Calculated properties

## CrGaB2O6 (R-3)
PBEsol+DMFT results
calculated bandgap: 3.42 eV

## orthorhombic TaWRuNi5 (Amm2, #38)
DFT-PBEsol results
lowest zone-centre optic mode frequency (negative when imaginary): 92.89 1/cm

## NbTe2 (P-6m2), -2% uniaxial strain along [1-100]
r2SCAN+D3(BJ) results
⟨ε_⊥⟩: 0.486 %

## orthorhombic Cr3Ir (Immm, #71)
DFT-PBEsol results
electronic density of states near the Fermi level (within about 0.2 eV): 1.112 states/eV per atom
Fermi velocity averaged over the Fermi surface: 2.861 10⁵ m/s

## 6H-ZnS, +3% axial strain in the [11-20] direction
DFT-HSE06 results
calculated bandgap: 3.21 eV
expt.: unstrained ZnS (6H, P63mc): band gap 3.84 eV

## tetragonal Cu5Ag4 (I4/m, #87), at the lattice parameters of Pd5Ag4
DFT-r2SCAN results
calculated bandgap: 0.00 eV

## monoclinic TiAu6In (C2/m, #12)
PET-OMAD-S (machine-learned potential) results
bulk modulus K: 142 GPa

## tetragonal Ba2ScTaO6 (P4/mmm, #123)
DFT-PBEsol results
unit-cell parameter a: 4.085 Å
cell length c: 8.278 Å
crystal density: 7.172 g/cm3
mean nearest-neighbour distance: 2.163 Å

## LaAlO3 (Imma)
DFT-PBEsol results
Voigt–Reuss–Hill shear modulus: 86.19 GPa
isotropic Young's modulus in the Voigt–Reuss–Hill (VRH) scheme: 225.4 GPa
VRH Poisson's ratio: 0.307
longitudinal sound velocity v_l (polycrystalline): 6.862 km/s
polycrystalline transverse sound velocity: 3.619 km/s

## trigonal Nb2VSe4Te2 (P3m1, #156)
DFT-HSE06 results
calculated bandgap: 0.00 eV

## tetragonal BaCaMnCoO5 (I4/mmm, #139)
vdW-DF2 results
electronic density of states near the Fermi level (within about 0.4 eV): 0.499 states/eV per atom
spin polarization P close to the Fermi level: -43.46 %
largest on-site spin moment: 3.066 μB

## monoclinic Ba2Zn2Se3S (C2/m, #12)
DFT-PBEsol results
energy relative to the ordered Pm structure: 0.683 meV/atom
harmonic average of the effective mass of holes over crystal directions: 0.735 mₑ

## orthorhombic HfZr2Ni4Ge2Si2 (Immm, #71)
PET-OMat-S (machine-learned potential) results
lowest zone-centre optic mode frequency (negative when imaginary): 88.27 1/cm

## tetragonal MoB, +2% axial strain in the [001] direction
DFT (LDA) results
calculated bandgap: 0.00 eV
expt.: unstrained MoB (α, I41/amd): band gap 0 eV (metallic, no gap)

## trigonal SbGa3N2P2 (P3m1, #156)
r2SCAN+D4 results
calculated bandgap: 0.00 eV

## rhombohedral Mg2Zn3Se3Te2 (R3m, #160)
DFT-PBEsol results
mean atomic volume: 26.2 Å³/atom

## Na2AlH5 (P4/mmm), +3.6% biaxial strain in the (110) plane
DFT-PBEsol results
harmonic average of the effective mass of holes over crystal directions: 0.923 mₑ
median optical transition energy E_med: 6.519 eV
strain energy per atom: 4.524 meV/atom
⟨σ_∥⟩ (tension positive): 1.703 GPa

## tetragonal TlLiHgTe2 (I-4m2, #119)
DFT (LDA) results
harmonic average of the effective mass of holes over crystal directions: 0.251 mₑ
Voigt–Reuss–Hill shear modulus: 9.02 GPa
isotropic Young's modulus in the Voigt–Reuss–Hill (VRH) scheme: 24.87 GPa
C11: 57.45 GPa
C12: 16.72 GPa

## hexagonal InAs (P-6m2, #187)
mBEEF results
E_form: 0.33 eV per atom
expt.: InAs (F-43m): formation enthalpy -58.6 kJ/mol (298 K)

## rhombohedral NiSnBi (R-3m, #166)
r2SCAN+D3(BJ) results
electronic density of states near the Fermi level (within about 0.2 eV): 0.330 states/eV per atom

## hexagonal NbMoCo6 (P-6m2, #187)
LAK results
remark: doubtful: it includes the strain energy of another functional's geometry
E_form: 0.34 eV per atom

## orthorhombic SrPbHf2O6 (Imm2, #44)
DFT-PBEsol results
median optical transition energy E_med: 6.768 eV

## Cs2KInF4 (Cm)
DFT-HSE06 results
calculated bandgap: 3.94 eV

## trigonal FeCoRuGe (P3m1, #156), P3m1-ordered, unlike-pair fraction 33%
N12 results
net magnetic moment μ: 1.15 μ_B/atom
expt.: FeCoRuGe (F-43m): saturation moment per atom 1.25 μB (5 K, isothermal magnetisation)

## Fe7Co (I4/mmm)
PBEsol+DMFT results
largest screened d-shell local moment in the paramagnetic phase: 1.819 μB
largest instantaneous d-shell magnetic moment: 2.358 μB

## tetragonal Sc2IrCo (P4/mmm, #123), P4/mmm-ordered, unlike-pair fraction 33%
PBEsol+DMFT results
largest screened d-shell local moment in the paramagnetic phase: 0.247 μB
largest instantaneous d-shell magnetic moment: 1.428 μB
QP mass enhancement: 1.387

## HfZrMoN2 (Cm)
r2SCAN+rVV10 results
remark: doubtful: it includes the strain energy of another functional's geometry
E_form: -1.49 eV per atom

## calcite-type AlBO3 (R-3c)
DFT-HSE06 results
crystal density: 3.609 g/cm3
mean nearest-neighbour distance: 1.485 Å
unit-cell parameter a: 4.460 Å
cell length c: 13.75 Å
avg. NN distance at the Al site (6 neighbors): 1.924 Å
expt.: a = 4.464, c = 13.745 Å (diffraction)

## rhombohedral Sn3ZnTe4 (R-3m, #166)
mBEEF results
electronic density of states near the Fermi level (within about 0.2 eV): 0.142 states/eV per atom

## HfSn2S6, 2D form, biaxial strain ε_∥ = +1.2%
DFT-r2SCAN results
E_vac − E_CBM: 5.62 eV

## tetragonal ZrIr6Al (P4/mmm, #123), -1% axial strain in the [001] direction
vdW-DF-cx results
electronic density of states near the Fermi level (within about 0.2 eV): 0.845 states/eV per atom

## tetragonal LiHg2TlTe4 (I-42m, #121)
PBEsol+D3(BJ) results
mean atomic volume: 32.9 Å³/atom